DFT results

Compound & Space group & Case & Functional & Remark & Result & experiment \\
\hline
KLaZr2O6 & P4/mmm & - & DFT-LDA & doubtful & hole mass (harmonic mean over directions) 1.594 m_e & - \\
Bi$_2$Cl$_2$OTe & P$\bar{4}$m2, no. 115 & - & DFT (PBEsol) & - & lowest optical phonon at the zone centre (negative if imaginary) -103.8 cm⁻¹ & - \\
Al$_4$SSe$_2$Te & P3m1, no. 156 & ε$_{biax}$ = +1.5% in the (0001) plane, all other strains zero & PBE+D3(BJ) & - & energy relative to the unstrained cell 3.720 meV/atom; mean in-plane stress, positive in tension 1.601 GPa & - \\
CuGaO$_2$ & P3m1, no. 156 & - & PBE+D3(BJ) & - & formation energy -1.0 eV/atom & - \\
As$_2$Pt & Pa$\bar{3}$, no. 205 & - & PET-OMat-S (machine-learned potential) & without LO-TO splitting & highest zone-center phonon frequency 278 cm-1 & - \\
KO$_6$Ti$_2$Y & P4/mmm, no. 123 & - & DFT (PBE) & doubtful & mean electron effective mass 0.57 m_e & - \\
AlGa$_3$InSb$_5$ & Pm, no. 6 & [001] axis strained uniaxially by +1% & CHGNet 0.3.0 (machine-learned potential) & - & energy relative to the unstrained cell 0.040 meV/atom; uniaxial stress, positive in tension 0.145 GPa & - \\
GeSi$_7$TaW$_3$ & Imm2, no. 44 & - & r2SCAN meta-GGA & - & density of states within about 0.4 eV of the Fermi level 0.226 states/eV per atom & - \\
L12 Pd$_3$Ti & - & - & DFT-LDA & - & volume 14 Å³/atom & volume 13.94 Å³/atom (diffraction) \\
4H-SZn & P6$_3$mc, no. 186 & ε$_{biax}$ = -1.5% in the (0001) plane & WC & - & calculated band gap 2.1 eV & unstrained SZn (4H, P63mc): band gap 3.85 eV \\
CdMg$_2$Se$_4$Zn & P4/mmm, no. 123 & ε$_{biax}$ = -0.75% in the (110) plane & r2SCAN meta-GGA & - & volume 21 Å³/atom & - \\
Na3Cu2F5 & I4/mmm & - & DFT (PBEsol) & - & formation energy -1.9 eV/atom & - \\
Ba$_2$In$_2$O$_5$ & Pmm2, no. 25 & - & DFT (PBEsol) & - & formation energy -2.0 eV/atom & - \\
C$_6$CrTa$_3$V$_2$ & C2/m, no. 12 & ε$_{biax}$ = +0.8% in the (100) plane & PET-OMat-S (machine-learned potential) & - & energy relative to the unstrained cell 2.145 meV/atom; mean in-plane stress, positive in tension 4.172 GPa & - \\
AlGa$_3$N$_4$ & R$\bar{3}$m, no. 166 & ε$_{biax}$ = +1.5% in the (0001) plane, all other strains zero & rVV10 & - & hole mass (harmonic mean over directions) 0.736 m_e & - \\
MoSi$_6$W$_2$ & I4/mmm, no. 139 & - & DFT-LDA & - & density of states within about 0.2 eV of the Fermi level 0.088 states/eV per atom & - \\
MoNbS$_4$ & P$\bar{6}$m2, no. 187 & - & PBE+D3(BJ) & - & volume 18 Å³/atom & - \\
Al$_2$Mn$_2$O$_9$Sb$_2$ & Pbam, no. 55 & - & PBE+U & - & volume 13 Å³/atom & - \\
TaRuIrCo & Pmmm & - & LAK & - & formation energy -0.3 eV/atom & - \\
BaCaTi2O6 & Amm2 & - & rigid-ion Morse (force field) & doubtful & volume 12 Å³/atom & - \\
LiAuS & Fddd & - & r2SCAN meta-GGA & - & lowest optical phonon at the zone centre (negative if imaginary) 23.04 cm⁻¹ & - \\
MoO3 & - & sheet & DFT (PBEsol) & doubtful & calculated band gap 1.7 eV & - \\
Al$_2$As$_2$BSb & Imm2, no. 44 & - & HSE06@PBE & - & calculated band gap 1.5 eV & - \\
FeTe$_2$Zn & P$\bar{4}$m2, no. 115 & - & DFT (PBE) & - & net magnetic moment 0.0 μB/atom & - \\
O$_4$TiZr & I$\bar{4}$m2, no. 119 & - & PET-OMat-S (machine-learned potential) & - & volume 13 Å³/atom & - \\
FePt2Mn & Pmmm & - & DFT (PBEsol) & not the ground state & net magnetic moment 1.8 μB/atom & - \\
S$_3$Se$_3$Sn$_2$Ti & P3m1, no. 156 & - & PBE+D3(BJ) & doubtful & lattice constant c 17.52 Å & - \\
CuGa$_2$N$_4$Sn & P$\bar{6}$m2, no. 187 & - & PET-MAD-S 1.6 (machine-learned potential) & - & volume 12 Å³/atom & - \\
Hf$_5$N$_8$Zr$_3$ & Cm, no. 8 & [010] axis strained uniaxially by -3% & DFT (PBEsol) & - & lattice constant a 10.71 Å; lattice constant b 3.097 Å; lattice constant c 11.14 Å; density 11.68 g/cm³; mean distance to the nearest neighbour 2.228 Å; shortest distance from Zr to its first shell of neighbours 2.253 Å & - \\
Ge$_3$HfO$_8$ & C2/m, no. 12 & - & r2SCAN meta-GGA & - & calculated band gap 2.7 eV & - \\
HgS$_2$Se$_2$SiZn & P$\bar{4}$, no. 81 & ε$_{biax}$ = -1.5% in the (110) plane & optB86b-vdW & - & mean electron effective mass 0.18 m_e & - \\
AuCl & P6$_3$mc, no. 186 & - & PET-MAD-S 1.6+D3(BJ) (machine-learned potential) & - & lowest optical phonon at the zone centre (negative if imaginary) -75.29 cm⁻¹ & - \\